Computed values

We ran GGA-PBE on the neutral Zn self-interstitial (Zn<sub>i</sub>) in Zn<sub>2</sub>SSe (#160) (relative to the pure elements, supercell of 28 atoms) and found that its E<sub>f</sub> is 2.9 eV.
We ran MACE-MPA-0 (machine-learned potential) on GeTiO<sub>3</sub> (#148) and found that its atomic volume is 15 Å³ per atom.
We ran RPBE on the Pb<sub>6</sub>S<sub>5</sub>Se (010) surface (#12) (6.3 Å thin film) (remark: doubtful: the k-mesh, or the interpolation on it, may be too coarse) and found that its work function is 4.0 eV.
We ran PBE0@PBE on Zr<sub>3</sub>Ge<sub>3</sub>N<sub>8</sub> (#146) and found that its calculated largest E<sub>g</sub> near the Fermi energy is 2.946 eV and its calculated energy of the lowest unoccupied state relative to the highest occupied state is 2.946 eV.
When the CdHgZnS<sub>3</sub> (11-20) surface (#156) (6.1 Å thin film) is calculated with LDA (remark: doubtful: it includes the strain energy of another functional's geometry), the specific surface energy is 0.5 J m⁻².
When the (100) surface of HfCoNiSi2 (I-4m2) (7.5 Å film) is calculated with r²SCAN, the specific surface energy is 2.6 J m⁻².
We ran optB88-vdW+U on ZnMnS<sub>2</sub> (#156) and found that its calculated largest E<sub>g</sub> near the Fermi energy is 1.327 eV and its calculated energy of the lowest unoccupied state relative to the highest occupied state is 1.327 eV.
We ran r²SCAN on NaH<sub>3</sub>SeO<sub>5</sub> (#9) and found that its G<sub>Hill</sub> is 12.42 GPa, its E<sub>Hill</sub> is 32.36 GPa, its VRH Poisson's ratio is 0.303, its longitudinal wave speed c<sub>L</sub> in a polycrystal is 4.059 km s⁻¹, its polycrystalline shear wave velocity is 2.158 km s⁻¹ and its elastic Debye temperature θ<sub>D</sub> is 317.9 K.
When the (010) surface of orthorhombic MgGeN2 (Pna21) (13.3 Å film) is calculated with GGA-PBEsol, the electron affinity χ is 3.3 eV.
When the fluorite-type CoSi<sub>2</sub> (110) surface (3.8 Å thin film) is calculated with GGA-PBE, the work function is 4.7 eV. Measurements on CoSi2 (Fm-3m) find a work function of 4.4 eV (approximate mid-value of reported values).
We ran r²SCAN on K<sub>6</sub>Si<sub>2</sub>O<sub>7</sub> (#14) and found that its calculated largest E<sub>g</sub> near the Fermi energy is 4.258 eV and its calculated energy of the lowest unoccupied state relative to the highest occupied state is 4.258 eV.
When SnPbSi2Ge4 (Fmm2) is calculated with LAK, the average DOS within approximately ±0.4 eV of the Fermi level is 0.025 states/eV per atom.
When the neutral Ge vacancy (VGe) (next to 1 Ge and 3 Si) in SiGe (#164) (biaxially strained by -1.2% in the (0001) plane, cell of 32 atoms) is calculated with GGA-PBEsol (remark: doubtful), the net spin magnetization integrated over the cell is 0.307 Bohr magnetons and the max. atomic spin moment m<sub>s</sub> is 0.014 Bohr magnetons.
We ran vdW-DF-C09 on a neutral H vacancy in PbHCl (P63/mmc) (24-atom cell) and found that its average DOS within approximately ±0.4 eV of the Fermi level is 0.155 states/eV per atom.
We ran GGA-PBE on the Hf<sub>3</sub>TiCN<sub>3</sub> (110) surface (#99) (6.8 Å thin film) and found that its work function is 2.6 eV.
We ran PET-OMat-S (machine-learned potential) on the (010) surface of TaGeSi (Fdd2) (6.5 Å film) and found that its specific surface energy is 1.7 J m⁻².
We ran GGA-PBEsol on the FeCoB (110) surface (#69) (5.4 Å thin film) and found that its magnetic moment per atom is 1.1 Bohr magnetons per atom.
We ran GGA-PBE on Cd5SSe2Te2 (R3m) and found that its a is 4.470 Å, its cell parameter along the c axis is 54.80 Å, its density is 5.291 g/cm^3, its mean nearest-neighbour distance is 2.687 Å and its minimum distance between any two atoms is 2.564 Å.
When the ZnCdO<sub>2</sub> (110) surface (#123) (6.9 Å thin film) is calculated with PBEsol+D4, the average DOS within approximately ±0.2 eV of the Fermi level is 0.050 states/eV per atom.
We ran HSE06@PBE on a two-dimensional crystal of alpha-GeSe (#62) (3-layer stack) and found that its calculated direct gap E<sub>g</sub>,dir is 1.442 eV. In experiments on GeSe (Pnma), the smallest direct gap is 1.52 eV (nanostructure, 4 layers, diffuse reflectance).
We ran GGA-PBEsol on the Ta<sub>2</sub>V<sub>3</sub>CN<sub>4</sub> (110) surface (#139) (8.4 Å thin film) and found that its specific surface energy is 1.3 J m⁻².
When orthorhombic Ca<sub>2</sub>Sn is calculated with GGA-PBE, the formation energy is -0.7 eV atom⁻¹.
We ran LAK on a neutral O vacancy in rutile MoO2 (P42/mnm) (24-atom cell) and found that its average DOS within approximately ±0.4 eV of the Fermi level is 0.326 states/eV per atom, its spin polarization ratio near the Fermi energy is 62.80 %, its net spin magnetization integrated over the cell is 9.522 Bohr magnetons and its max. atomic spin moment m<sub>s</sub> is 1.990 Bohr magnetons.
We ran HSE on Ga incorporated on the Al sublattice (GaAl) in ScAlN<sub>2</sub> (#12) (+1% biaxial strain in the (001) plane (cubic {311}), 1 in 8 substituted) and found that its calculated largest E<sub>g</sub> near the Fermi energy is 1.946 eV and its calculated energy of the lowest unoccupied state relative to the highest occupied state is 1.946 eV.